r2SCAN run on chalcopyrite ZnSiP2 in I-42d finished: volume per atom = 18.9 Å³/atom
r2SCAN+rVV10 run on monoclinic PrNbO4 in C2/c finished: volumetric mass density = 6.10 g/cc, ΔE vs. competing phases = -98 meV atom⁻¹
DD-RSH-CAM with spin-orbit coupling run on monoclinic AlNbO4 finished: calculated DD-RSH-CAM minimum direct gap minus fundamental gap = 0.27 eV
r2SCAN+rVV10 run on trigonal Mg4CdTe5 in P3m1 finished: static permittivity εs in the screened Coulomb potential of a point charge = 7.8
r2SCAN run on orthorhombic La3Ag5Zn6 in Immm finished: shear modulus = 22 GPa, Young modulus = 59 GPa
r2SCAN run on orthorhombic MgAlSi in Pnma finished: volume per atom = 17.5 Å³/atom
r2SCAN run on rhombohedral SrMg15B144N16 in R3m finished: volumetric mass density = 2.66 g/cc, ΔE vs. competing phases = 7 meV atom⁻¹, crystal binding energy relative to isolated atoms = 6.09 eV per atom
r2SCAN+rVV10 run on orthorhombic CeNiSi2 in Cmcm finished: volume per atom = 16.9 Å³/atom
r2SCAN+rVV10 run on orthorhombic Y4OsTe in Pnma finished: formation enthalpy = -0.67 eV per atom
r2SCAN run on (20-21)-oriented hexagonal FeGa surface in P6/mmm finished: specific surface energy = 1.72 J m-2
r2SCAN run on La23Mg4Ir7 in P63mc, neutral Ir vacancy finished: change in total cell magnetization due to one vacancy = 1.12 Bohr magnetons
learned potential, on a structure that it relaxed and DFT didn't run on (001)-oriented orthorhombic VFeAs2 surface in Pbcn, slab: large finished: MLIP adsorption energy of F (MLIP-relaxed structure, no DFT relaxation) = -0.436 eV
r2SCAN run on monoclinic LiNiPt2O6 in C2/m finished: shear modulus = 41 GPa, Young modulus = 103 GPa
r2SCAN+rVV10 run on tetragonal BaSiO3 in P4mm finished: volumetric mass density = 5.72 g/cc, crystal binding energy relative to isolated atoms = 6.06 eV per atom; vs measured: BaSiO3 (monoclinic): density 4.4 g/cm³
r2SCAN run on (110)-oriented cubic Nb surface in Im-3m (remark: on (110)) finished: r2SCAN activation energy for dissociation of adsorbed H2O = 0.12 eV, DFT-r2SCAN transition-state energy for bond cleavage in H2O = -0.479 eV, r2SCAN energy of H2O fragments coadsorbed on neighboring sites = -3.09 eV
r2SCAN run on cubic Pd13Te3 in Fd-3m finished: calculated band gap Eg = 0.00 eV
r2SCAN run on orthorhombic Sr3Cu3Zn in Imm2 finished: volumetric mass density = 4.65 g/cc, ΔE vs. competing phases = 35 meV atom⁻¹, crystal binding energy relative to isolated atoms = 2.73 eV per atom, DOS at the Fermi level = 0.49 per eV per atom
r2SCAN+rVV10 run on monoclinic CaBi2 in C2/m finished: volume per atom = 31.9 Å³/atom; vs measured: CaBi2 (Cmcm): volume 30.82 Å³/atom (diffraction)
the study of doping limits (r2SCAN+rVV10, against HSE06's band edges) run on orthorhombic Li2B2Se5 in Cmcm finished: p-type doping limit relative to the valence band maximum = 0.12 eV
HSE06 run on Li3Bi5(PO4)6 in P1 finished: calculated band gap Eg = 5.65 eV
RPA, on RPBE's structures run on (011)-oriented MnP-type RhSb surface finished: ΔE_ads of CO at the RPA level = -0.77 eV
r2SCAN run on AcHg2Sn in Fm-3m finished: volume per atom = 28.1 Å³/atom
r2SCANh run on monoclinic TlMg16Ga7P8N32 in Cm finished: calculated band gap Eg = 3.41 eV
r2SCAN run on (10-17)-oriented rhombohedral KCu4Se2 surface in R-3m finished: specific surface energy = 0.28 J m-2